DFT results

Mo2SeS3, two-dimensional structure, uniaxial strain of +1.6% parallel to the shortest primitive vector, no Poisson relaxation; GGA-PBE; effective mass of electrons 0.46 m_0
CaCd2As2 in P-3m1, keeping the CaCd2P2 lattice; GGA-PBE; VRH shear modulus G 34.49 GPa; E_VRH 89.11 GPa; second-order elastic constant C11 127.5 GPa; second-order elastic constant C12 57.19 GPa; second-order elastic constant C13 44.13 GPa
A15 Zr3Sn; GGA-PBEsol; volume per atom 21.6 Å³ per atom [measured: volume = 22.31 Å³/atom (diffraction)]
SrMg2F6 in P-3m1; GGA-PBEsol; calculated energy gap 5.95 eV